[r2SCAN] Li2WO4 (lithium tungsten oxide) (space group I-42d): calculated band-gap energy = 5.44 eV; vs experimental value: Li2WO4 (R-3): optical gap 3.5 eV (indirect allowed Tauc fit, UV-Vis Kubelka-Munk Tauc plot)
[HSE06 with spin-orbit coupling] BIBO (BiB3O6): calculated band-gap energy = 4.94 eV; vs experimental value: band gap 4.55 eV (single crystal)
[HSE06] TlLaMg2O5 (thallium lanthanum magnesium oxide) (space group Cmcm): calculated band-gap energy = 3.16 eV
[PBE] Na2HfO3 (sodium hafnium oxide) (space group C2/m): calculated band-gap energy = 4.45 eV
[r2SCAN] Ni3Os2Ir4 (space group P4/mmm): calculated band-gap energy = 0.00 eV
[HSE06] OsSb2Te (space group C2): calculated band-gap energy = 0.37 eV
[HSE06] CuI (copper iodide) (space group P3m1): calculated band-gap energy = 1.52 eV; vs experimental value: CuI (F-43m): band gap 3.0 eV (approximate)
[HSE06] BiAlBr4 (space group P31): calculated band-gap energy = 1.95 eV
[r2SCAN] Rb-Co-In compound RbCo2In9 (space group P6/mmm): calculated band-gap energy = 0.00 eV
[r²SCANh] dolomite-type BaTi(BO3)2: calculated band-gap energy = 3.89 eV
[HSE06] CsK2Ag3P2 (cesium potassium silver phosphide) (space group R-3m): calculated band-gap energy = 1.72 eV
[HSE06] BaGaH5 (barium gallium hydride) (space group Pmn2_1): calculated band-gap energy = 4.17 eV